DFT results

Formula	Space group	System	Method	Remark	Result	expt.
In3La2S6Y	C2/m	-	SCAN	-	calculated lowest direct band-gap energy E_dir 1.895 eV	-
BrCl14Sb3	I4/m	using the P3Cl14Br cell parameters	PBEsol	-	calculated lowest direct band-gap energy E_dir 1.024 eV	-
ordered Sc0.25Al0.75N	R3m	-2.25% biaxial strain parallel to (11-20)	AK13	-	calculated lowest direct band-gap energy E_dir 4.125 eV	-
AgC4P3	Ima2	-	HSE06+D3(BJ)	doubtful	calculated lowest direct band-gap energy E_dir 0.419 eV	-
Ag2BrClI4	Pm	-	PBEsol	-	calculated lowest direct band-gap energy E_dir 1.401 eV	-
O2Te	Ima2	-	r²SCAN0	-	calculated lowest direct band-gap energy E_dir 5.001 eV	O2Te (alpha-O2Te (paratellurite), P41212): smallest direct gap = 3.79 eV (powder, diffuse reflectance spectroscopy)
CaAg2SnS4	I-42m	-	DD-RSH-CAM	-	calculated lowest direct band-gap energy E_dir 2.595 eV	-
HfLiNbO6Sr	F-43m	-	B1WC	-	calculated lowest direct band-gap energy E_dir 3.904 eV	-
CaP4	P21/c	-	HSEsol	-	calculated lowest direct band-gap energy E_dir 1.639 eV; hole eff. mass (directional harmonic avg.) 0.566 m_e	-
BaO3Sn	R-3	-	DD-RSH-CAM	-	calculated lowest direct band-gap energy E_dir 6.149 eV	BaO3Sn (Pm-3m): smallest direct gap = 3.5 eV (single crystal, onset of direct absorption, approximate, ellipsometry)
TiPtS2Se2	P-3m1	-1.5% biaxial strain in the (11-20) plane	HSE06	-	calculated lowest direct band-gap energy E_dir 0.297 eV	-
α-PbO2-type O2Sn	Pbcn	uniaxially strained by +2.4% along [001], zero transverse strain	LDA	-	calculated lowest direct band-gap energy E_dir 1.054 eV	O2Sn (Pbcn): band gap = 3.74 eV (film, optical transmission)
BiLi9Sb2	Immm	-1.5% biaxial strain parallel to (001)	r2SCAN	-	calculated lowest direct band-gap energy E_dir 1.040 eV	-
In2AlN3	P3m1	+1.5% uniaxial strain along [0001]	r2SCAN	-	calculated lowest direct band-gap energy E_dir 0.603 eV	-
BaO5SrY2	P-1	+0.75% biaxial strain parallel to (001)	HSE06	-	calculated lowest direct band-gap energy E_dir 4.778 eV	-
La3Au3Bi2AsH3	R3	-	HSE06	-	calculated lowest direct band-gap energy E_dir 0.992 eV; hole eff. mass (directional harmonic avg.) 0.198 m_e	-
AlLuSeTe3Zn	P1	-	HSE06	-	calculated lowest direct band-gap energy E_dir 2.147 eV	-
B2PbTe4	I422	-	r2SCAN	-	calculated lowest direct band-gap energy E_dir 1.270 eV	-
C16H11ClO	P1	-	rVV10	-	calculated lowest direct band-gap energy E_dir 2.113 eV	-
orthorhombic Bi2Se3	Pnma	-	GW (G0W0 from r²SCAN)	-	calculated lowest direct band-gap energy E_dir 1.465 eV	Bi2Se3 (rhombohedral, R-3m): band gap = 0.3 eV (single crystal)
coesite (O2Si)	-	uniaxially strained by -2.4% along [001], zero transverse strain	mBJ	doubtful: a label or description may not fit the structure that was computed	calculated lowest direct band-gap energy E_dir 8.361 eV	unstrained O2Si (P42/mnm): optical gap = 8.75 eV (single crystal, 290 K, optical absorption threshold)
Ga2InN4Sc	Pmm2	-	PBE0	-	calculated lowest direct band-gap energy E_dir 3.156 eV; median optical transition energy E_med 8.055 eV	-
C10H7P3	P-1	-	B3LYP	-	calculated lowest direct band-gap energy E_dir 2.918 eV	-
Ag2Cl6LaNa	R3	under 6 GPa	GW (G0W0 from HSE06)	-	calculated lowest direct band-gap energy E_dir 5.127 eV	-
Cu2S2SnTe	Imm2	-	evGW@r²SCAN	-	calculated lowest direct band-gap energy E_dir 0.190 eV	-
GaAl5SbAs5	Pmm2	-	HSE06	-	calculated lowest direct band-gap energy E_dir 1.667 eV	-
Mg2O6SbY	R3	using the Mg2YBiO6 cell parameters	HSE06	-	calculated lowest direct band-gap energy E_dir 5.264 eV	-
BF15O3Te3	P63/m	-	GW (G0W0 from r²SCAN)	-	calculated lowest direct band-gap energy E_dir 9.096 eV	-
Cl6SnTl2	Fm-3m	-	GW (G0W0 from PBE)	-	calculated lowest direct band-gap energy E_dir 4.254 eV	-
CdO6TiW	P-31c	-	DD-RSH-CAM	-	calculated lowest direct band-gap energy E_dir 5.027 eV	-
Al2MgO6Sn	P-3m1	-	r2SCAN	doubtful	calculated lowest direct band-gap energy E_dir 0.510 eV	-
Bi2O4Sr	C2/m	-1% biaxial strain parallel to (100)	HSE06+D3	-	calculated lowest direct band-gap energy E_dir 4.035 eV; E_strained − E_unstrained 1.383 meV per atom; average in-plane stress (tensile positive) -0.863 GPa	-